{"formula": "lithium strontium nitride (LiSrN)", "sg": "P42/mmc", "xc": "r2SCAN", "electronic permittivity": 5.87, "lowest optical vibration [cm⁻¹]": 116, "highest vibration at Γ, with the longitudinal shift [cm⁻¹]": 632, "frequency of Li in step with its own copies [cm⁻¹]": 409}
{"formula": "O5PSb", "sg": "C2/c", "xc": "r2SCAN", "electronic permittivity": 3.05}
{"formula": "antifluorite GeMg2", "expt.": "electronic permittivity 13.9", "xc": "r2SCAN", "electronic permittivity": 12.93}
{"formula": "LiCdSb", "sg": "F-43m", "xc": "r2SCAN", "electronic permittivity": 12.50, "lowest optical vibration at Γ [cm⁻¹]": 127, "highest vibration at Γ, with the longitudinal shift [cm⁻¹]": 264}
{"formula": "LiTaWO6", "sg": "R3", "xc": "r2SCAN", "electronic permittivity": 5.10, "lowest optical vibration at Γ [cm⁻¹]": 118, "highest vibration at Γ, with the longitudinal shift [cm⁻¹]": 995, "mean frequency of the polar vibrations [cm⁻¹]": 151}
{"formula": "BaCl2O4", "sg": "C2/m", "xc": "r2SCAN", "electronic permittivity": 3.09}
{"formula": "B2Be2CaO6", "sg": "P-1", "xc": "r2SCAN", "electronic permittivity": 2.78, "lowest optical vibration at Γ [cm⁻¹]": 146, "highest vibration at Γ, with the longitudinal shift [cm⁻¹]": 1492}
{"formula": "potassium aluminum oxide (KAlO2)", "sg": "Ima2", "xc": "r2SCAN", "electronic permittivity": 2.59}
{"formula": "Cd(HCO2)(OH)", "sg": "Pmn21", "xc": "r2SCAN", "electronic permittivity": 2.93, "lowest optical vibration at Γ [cm⁻¹]": 63, "highest vibration at Γ, with the longitudinal shift [cm⁻¹]": 3568}
{"formula": "NaLi2Sb", "sg": "Fm-3m", "xc": "r2SCAN", "electronic permittivity": 7.76, "lowest optical vibration at Γ [cm⁻¹]": 138, "highest vibration at Γ, with the longitudinal shift [cm⁻¹]": 310, "mean frequency of the polar vibrations [cm⁻¹]": 147}
{"formula": "cesium lead fluoride (Cs3Pb2F7)", "sg": "C2/c", "xc": "r2SCAN", "electronic permittivity": 2.61, "lowest optical vibration at Γ [cm⁻¹]": 21, "highest vibration at Γ, with the longitudinal shift [cm⁻¹]": 408, "mean frequency of the polar vibrations [cm⁻¹]": 85}
{"formula": "LaZrTaO6", "sg": "P321", "xc": "r2SCAN", "electronic permittivity": 4.41, "lowest optical vibration at Γ [cm⁻¹]": 57, "highest vibration at Γ, with the longitudinal shift [cm⁻¹]": 792, "mean frequency of the polar vibrations [cm⁻¹]": 138}
{"formula": "cesium nitride (CsN3)", "sg": "C2/m", "xc": "r2SCAN", "electronic permittivity": 2.62, "lowest optical vibration at Γ [cm⁻¹]": 95, "highest vibration at Γ, with the longitudinal shift [cm⁻¹]": 2178}
{"formula": "rutile O2Ti", "sg": "P42/mnm", "expt.": "electronic permittivity 6.34 (average over crystal directions)", "xc": "r2SCAN", "electronic permittivity": 7.00}
{"formula": "RbHfF5", "sg": "P212121", "xc": "r2SCAN", "electronic permittivity": 2.09, "lowest optical vibration at Γ [cm⁻¹]": 22, "highest vibration at Γ, with the longitudinal shift [cm⁻¹]": 625}
{"formula": "potassium sodium chloride (KNaCl2)", "sg": "P4/mmm", "xc": "r2SCAN", "electronic permittivity": 2.34}